Q: What does HSE06@PBE give for the (001) facet of Na$_3$SbS$_4$ (sodium thioantimonate) (space group I-43m, cubic) (thickness t = 7.1 Å)?
A: The IP is 7.16 eV.

Q: What does r²SCAN give for the (010) surface of K4HfCS6 (space group Imm2) (11.3 Å film)?
A: The IP is 5.08 eV.

Q: What does PBE0@PBE give for the (11-20) surface of SrCaSTe (space group R3m) (6.6 Å film)?
A: The IP is 4.95 eV.

Task: estimate the HSEsol result for a two-dimensional crystal of GeSb$_2$S$_2$Te$_2$ (space group R3m, rhombohedral) (2-layer stack) (remark: doubtful: the step to a band edge, which was taken from another method's bands, may not hold here).
Answer: IP 4.38 eV

Q: What does HSE06@PBE give for the (001) facet of GeSiO$_4$ (space group P2$_1$, monoclinic) (thickness t = 14.1 Å)?
A: The IP is 9.51 eV.

Task: estimate the GGA-PBE result for the (110) facet of CdTe (cadmium telluride) (thickness t = 14.0 Å).
Answer: IP 5.29 eV
Experiment gives it an ionisation energy of 5.8 eV ((110) face).

Task: estimate the PBEsol+D3 result for the (11-20) facet of wurtzite indium phosphide (thickness t = 10.4 Å).
Answer: IP 5.39 eV
Experimentally, InP (phase not stated) has an ionisation energy of 5.69 eV (photothreshold).

Q: What does GGA-PBEsol give for the (010) facet of AlGa$_3$P$_2$As$_2$ (space group Cm, monoclinic) (thickness t = 3.9 Å)?
A: The IP is 5.51 eV.

Q: What does GGA-PBE give for the (11-20) facet of NiLiO$_6$I (space group P312, trigonal) (thickness t = 9.9 Å)?
A: The IP is 7.30 eV.

Task: estimate the HSE03 result for a sheet of Sb2Se2Te (space group R3m) (1 layer) (remark: doubtful).
Answer: IP 5.06 eV

Q: What does HSE06@PBE give for a two-dimensional crystal of Bi$_2$BrCl$_5$ (remark: doubtful)?
A: The IP is 8.14 eV.

Task: estimate the HSE06@PBE result for a two-dimensional crystal of PtSnS$_4$ (space group P2/m, monoclinic) (3-layer stack).
Answer: IP 6.53 eV

Task: estimate the GGA-PBE result for a (010) film of HfO2 (about 8 Å thick, with Ti for the outermost Hf).
Answer: IP 4.80 eV

Q: What does HSE03 give for a two-dimensional crystal of MnPS$_3$ (manganese phosphorus trisulfide)?
A: The IP is 6.22 eV.

Task: estimate the GGA-PBEsol result for the (100) facet of Zn$_2$SeS (space group Pmn2$_1$, orthorhombic) (thickness t = 5.8 Å).
Answer: IP 6.06 eV

Q: What does SCAN give for a two-dimensional crystal of Mo$_2$S$_2$SeTe (remark: doubtful)?
A: The IP is 4.97 eV.

Q: What does DFT-LDA give for a two-dimensional crystal of ReMoNbS$_6$ (space group Cm, monoclinic) (3-layer stack) (remark: doubtful)?
A: The IP is 5.39 eV.

Task: estimate the GGA-PBEsol result for the (010) facet of In$_3$PAsSb (space group Imm2, orthorhombic) (thickness t = 6.5 Å).
Answer: IP 4.71 eV

Task: estimate the GGA-PBEsol result for a film, in (100) orientation, of AlGaO$_3$ (thickness ≈ 12 Å, indices referred to the ordered cell, Sc substituted for the outermost Al).
Answer: IP 6.55 eV

Q: What does GGA-PBE give for the (110) facet of CdO (cadmium oxide) (space group F-43m, cubic) (thickness t = 10.9 Å)?
A: The IP is 5.72 eV.

Q: What does GGA-PBE give for the (100) facet of Al$_2$Ga$_3$P$_4$As (space group Imm2, orthorhombic) (thickness t = 3.9 Å)?
A: The IP is 5.68 eV.

Q: What does PBE+D3 give for the (11-20) surface of Zn2SeTe (space group P3m1) (6.2 Å film)?
A: The IP is 5.61 eV.

Task: estimate the DFT-LDA result for the (010) surface of HfZrO4 (space group P21/m) (3.6 Å film).
Answer: IP 6.43 eV

Task: estimate the PBE+D3(BJ) result for the (11-20) facet of Al$_3$Ga$_2$As$_4$Sb (space group R3m, rhombohedral) (thickness t = 6.2 Å).
Answer: IP 5.02 eV